- ordered Hf0.5Ti0.5O2 in I-4m2, (1 0 0) face, 3.9-Å-thick slab: PBE electron affinity χ 3.59 eV
- chalcopyrite AgInSe2 in I-42d, (1 1 0) face, 6.6-Å-thick slab: PBEsol+D3(BJ) electron affinity χ 4.41 eV
- InSe in R3m, sheet, 1 layer: PBE+D4 electron affinity χ 4.46 eV; vs experimental value: InSe (layered, R3m): electron affinity = 4.45 eV (few layers)
- orthorhombic Ag2SO4, (0 0 1) face, 9.2-Å-thick slab: LDA electron affinity χ 5.23 eV
- In2TeS, sheet: r²SCAN (remark: doubtful) electron affinity χ 4.09 eV
- As2 Sr1 Zn2 in P-3m1, (11-20) face, 6.4-Å-thick slab: PBE electron affinity χ 3.35 eV
- B3 TiC, (1 1 0) face, 10.0-Å-thick slab: PBEsol electron affinity χ 3.43 eV
- BaMoS4 in I41/a, (001) surface, 8.1 Å film: HSE06@PBE electron affinity χ 3.97 eV
- Ga3 In3 Se5 Te1 in Cm, two-dimensional (2D) nanosheet, layer number N = 1: PBE0@PBE (remark: doubtful) electron affinity χ 3.39 eV
- C1 Cs1 N1 S1 in Pnma, (1 0 0) face, 8.2-Å-thick slab: PBE electron affinity χ 1.43 eV
- BaCd2P2 in P-3m1, (11-20) surface, 8.9 Å film: HSE06@PBE electron affinity χ 2.87 eV
- Se1 Te1 W1 in P63mc, two-dimensional (2D) nanosheet, 2 ML: r²SCAN+rVV10 (remark: doubtful) electron affinity χ 4.81 eV